Simulation summary

compound & symmetry & system & experiment & functional & remark & result \\
\hline
LT-TiPtGe & - & - & - & HSE06 hybrid DFT & - & computed minimum direct energy gap 2.566 eV \\
tetragonal CaCuGeH & #129 & - & - & DFT (PBEsol) & without LO-TO splitting & top zone-centre optical mode 907 cm^-1 \\
trigonal Hf$_2$N & #164 & - & - & HSE12s & without LO-TO splitting & top zone-centre optical mode 517 cm^-1 \\
tetragonal AgGaSnS$_4$ & #82 & - & - & HSE06 hybrid DFT & doubtful & directionally averaged hole effective mass (harmonic mean) 0.562 m0 \\
rhombohedral Na$_2$SrPbBr$_6$ & #146 & - & - & HSE06+BSE & - & E$_B$ of the lowest-lying direct exciton 0.897 eV; energy of the first bright exciton 4.005 eV; refractive index at λ = 589 nm from the Bethe–Salpeter equation 2.109 \\
orthorhombic GaAlN$_2$ & #59 & at 8 GPa & - & HSEsol & - & computed energy band gap 3.67 eV \\
rhombohedral KRhF$_6$ & #148 & at 10 GPa & KRhF6 (R-3) at ambient pressure: a = 7.406, c = 7.271 Å (single crystal, 158 K, single-crystal XRD) & r2SCAN meta-GGA & - & cell parameter a 6.908 Å; unit-cell parameter c 6.664 Å; density 4.630 g/cm³; mean nearest-neighbour (NN) spacing 1.949 Å; shortest center-to-vertex distance in the Rh coordination polyhedron 1.854 Å; d$_{max}$ from Rh to its first coordination shell 1.854 Å \\
tetragonal HfGeO$_4$ & #141 & - & HfGeO4 (I41/a): volume = 10.34 Å³/atom (diffraction) & r2SCAN meta-GGA & - & volume per atom 11.5 Å³/atom \\